First-principles data

| compound | space group | theory | cell volume per atom [Å³/atom] | experimental value |
|---|---|---|---|---|
| calcium orthostannate (Ca2SnO4) | Pbam, No. 55 | vdW-DF-cx | 13 | volume = 13.02 Å³/atom (diffraction) |
| PbSnMg2PAs3 | P1, No. 1 | GGA-PBEsol | 28 | - |